Calculated properties

formula, space group, system, functional, calculated band gap [eV], lab value
K2NaMoO3F3, P42nm, -, HSE06, 4.65, -
antiperovskite Mg₃PN, -, -, HSE06, 2.50, -
Ta3As2O10F, C2, -, r2SCAN+rVV10, 3.48, -
Cs₃Th₂Cl₉, P6₃/mmc, -, r2SCAN+rVV10, 0.65, -
CaZrNi2Bi2, P-4m2, -, r²SCAN, 0.43, -
MoMnP₂, P6₃/mmc, without spin polarization, r²SCAN, 0.00, -
BaPa₂O₆, P3̄1m, -, r²SCAN, 3.66, -
K₂PtH₄, I4/mmm, -, DD-RSH-CAM with spin-orbit coupling, 5.46, -
Sr3MoO6, P21/c, -, HSE06, 3.70, -
Rb2PtH4, P42/mnm, -, HSE06, 4.45, -
PbMg(TeO3)2, P-3m1, -, HSE06, 3.63, -
HfIrGe, P31m, without spin polarization, r²SCAN, 0.00, "HfIrGe (Pnma): band gap = 0 eV (a metal, no gap)"
titanite-type CaAlTaO₅, -, -, HSE06, 5.58, -
sodium heptafluoroniobate (Na₂NbF₇), C2, -, PBE, 4.39, -
Gd2Ru2In, Immm, -, r²SCAN, 0.00, -
RaPtI6, R-3, -, HSE06, 1.66, -
ordered AuI₀.₅Br₀.₅, P4̄2₁m, -, HSE06, 2.41, -
Sr₂CoMnO₆, Fm3̄m, -, r2SCAN+U, 0.00, -
NaRhPb4, I4/mcm, -, r²SCAN, 0.00, -
LiYTe₂, Fd3̄m, -, HSE06, 1.63, -
Na2ScInBr6, C2/m, -, r2SCAN+rVV10, 1.78, -
yttrium monobromide (YBr), R3̄m, -, r2SCAN+D4, 0.00, -
strontium hydride (SrH₂), Fm3̄m, -, HSE06, 1.79, -
RuTeSe, P2₁3, -, HSE06, 1.20, -